GeBiSbTe4 (R3m)
functional: r2SCAN+rVV10
remark: doubtful: it includes the strain energy of another functional's geometry
energy of formation: -0.15 eV/atom

GaInSb2 (Cm)
functional: PBE+D4
remark: doubtful: it includes the strain energy of another functional's geometry
energy of formation: 0.00 eV/atom

Ge3Si (P3m1)
functional: PET-OMAD-S (machine-learned potential)
energy of formation: 0.01 eV/atom

Ruddlesden-Popper PbBa2O4 (I4/mmm)
functional: SevenNet-0 (machine-learned potential)
energy of formation: -2.04 eV/atom

TlCsIBr2 (P4/mmm)
functional: PBE
energy of formation: -1.14 eV/atom

Al2InSc2N5 (R3m)
functional: PET-OMat-S (machine-learned potential)
energy of formation: -1.14 eV/atom

NiIrPd2Si8 (P2/m)
functional: r2SCAN
energy of formation: -0.30 eV/atom

Ti2SrBaO6 (Cm)
functional: MACE-MPA-0 (machine-learned potential)
energy of formation: -3.26 eV/atom

IrSbTe (Pca21)
functional: PBE
remark: doubtful: it includes the strain energy of another functional's geometry
energy of formation: -0.25 eV/atom

2H ε-GaSe
functional: PET-OMat-S+D3(BJ) (machine-learned potential)
energy of formation: -0.56 eV/atom
experiment: formation enthalpy = -159 kJ/mol, or -0.824 eV/atom (298 K)

B32 TlNa
functional: PBE+D3(BJ)
remark: doubtful: it includes the strain energy of another functional's geometry
energy of formation: -0.14 eV/atom
experiment: formation enthalpy = -33.08 kJ/mol (298 K)

WMoSi4 (C2/m)
functional: PBEsol
remark: doubtful: it includes the strain energy of another functional's geometry
energy of formation: -0.52 eV/atom